InPd$_{2}$Sb (space group Pmma), +1% biaxial strain in the (010) plane by DFT (PBE) => mean atomic volume 21.0 Å3/atom
PtSnS$_{2}$Se$_{2}$ (space group P3m1) by PBE+D3(BJ) => mean atomic volume 21.7 Å3/atom
Sn4GeSe10 (space group P-3m1), -1.2% uniaxial strain along [1-100] by MACE-MPA-0+D3(BJ) (machine-learned potential) => mean atomic volume 24.8 Å3/atom
hexagonal rhenium diboride (space group P6$_{3}$/mmc), at 4 GPa by r2SCAN meta-GGA => mean atomic volume 9.0 Å3/atom [experiment: ReB2 (P63/mmc) at ambient pressure: volume = 9.08 Å³/atom (diffraction)]
ZnCdPt$_{2}$ (space group P4/mmm) by DFT (PBE) => mean atomic volume 16.0 Å3/atom [experiment: volume = 15.22 Å³/atom (diffraction)]
Ni$_{2}$IrFe (space group Pmm2), +1% uniaxial strain along [010] by MACE-MPA-0 (machine-learned potential) => mean atomic volume 12.3 Å3/atom
tin(IV) sulfide (space group Fd$\bar{3}$m) by DFT-LDA => mean atomic volume 22.4 Å3/atom
Pd5AgSn2 (space group Pmm2), at 2.5 GPa by DFT (PBE) => mean atomic volume 16.5 Å3/atom
BN (space group F-43m) by TPSS => mean atomic volume 6.0 Å3/atom [experiment: volume = 5.91 Å³/atom (diffraction)]
Ga$_{4}$SeS$_{3}$ (space group P3m1) by PBE+D3(BJ) => mean atomic volume 22.2 Å3/atom
Cd$_{2}$RbCsF$_{6}$ (space group Fm$\bar{3}$m) by DFT (PBE) => mean atomic volume 18.6 Å3/atom
Co$_{2}$Mn$_{2}$N (space group P4/mmm), -2% biaxial strain in the (110) plane by PET-OMat-S (machine-learned potential) => mean atomic volume 10.4 Å3/atom